{"compound": "TlPtAuS₂", "space_group": "Pnma", "method": "r²SCAN+rVV10", "mean atomic volume [Å³ per atom]": 22.8}
{"compound": "HoCo2B2", "space_group": "I4/mmm", "method": "PBE", "mean atomic volume [Å³ per atom]": 11.7}
{"compound": "CsNiI₃", "space_group": "Pm-3m", "lab value": "CsNiI3 (P63/mmc): volume = 36.41 Å³/atom (100 K, diffraction)", "method": "r²SCAN+U", "mean atomic volume [Å³ per atom]": 36.2}
{"compound": "K₃AlC₆", "space_group": "Pm-3m", "method": "r2SCAN", "mean atomic volume [Å³ per atom]": 18.2}
{"compound": "Rb₃Ni₃PtO₈", "space_group": "R-3c", "method": "r²SCAN+U", "mean atomic volume [Å³ per atom]": 13.5}
{"compound": "Li₂InIO₆", "space_group": "R3", "method": "PBE", "mean atomic volume [Å³ per atom]": 11.1}
{"compound": "Li₂AgYBr₆", "space_group": "C2", "method": "r²SCAN+rVV10", "mean atomic volume [Å³ per atom]": 26.5}
{"compound": "Fe₂AuF₃", "space_group": "C2", "method": "r2SCAN", "mean atomic volume [Å³ per atom]": 18.4}
{"compound": "K₂TeI₄", "space_group": "P4/mmm", "method": "r2SCAN", "mean atomic volume [Å³ per atom]": 45.8}
{"compound": "HfCrB₄", "space_group": "Cmmm", "method": "PBE", "mean atomic volume [Å³ per atom]": 8.9}
{"compound": "Ni₂MnS₂", "space_group": "P-3m1", "method": "r²SCAN+rVV10", "mean atomic volume [Å³ per atom]": 13.8}
{"compound": "Gd₂Re₂Be₁₅", "space_group": "R-3m", "method": "r2SCAN", "mean atomic volume [Å³ per atom]": 11.4}